Computed values

Formula; Space group; Theory; Result; measured
tetragonal zinc diphosphide (ZnP2); I4122; r2SCAN+rVV10; net magnetization 0.00 μB per atom; -
tetragonal Os4RaCsP4; P4/mmm; r²SCAN; "mass density 9.43 g/cm3; signed distance to the hull of all other phases (positive above) -10 meV per atom; cohesive energy (E_coh) 5.43 eV atom⁻¹; D(E_F) 0.42 per eV per atom"; -
cubic gallium (Ga); Fm-3m; r²SCAN; formation energy 0.14 eV atom⁻¹; -
trigonal antimony tribromide (SbBr3); P31c; r2SCAN+D3; V/N 36.0 Å³ per atom; SbBr3 (P212121): volume 34.39 Å³/atom (diffraction)
cubic rubidium magnesium hydride (RbMgH3); Pm-3m; HSE06; calculated VBM–CBM gap 3.24 eV; -
monoclinic GaN2H6Cl3; C2/m; r2SCAN+D4; formation energy -0.82 eV atom⁻¹; -
tetragonal water (H2O); P42nm; r2SCAN+rVV10; V/N 6.1 Å³ per atom; H2O (R-3): volume 8.32 Å³/atom (diffraction)
Rb3NbS4; Pnma; r2SCAN+rVV10; "mass density 3.15 g/cm3; signed distance to the hull of all other phases (positive above) -133 meV per atom; cohesive energy (E_coh) 4.17 eV atom⁻¹"; -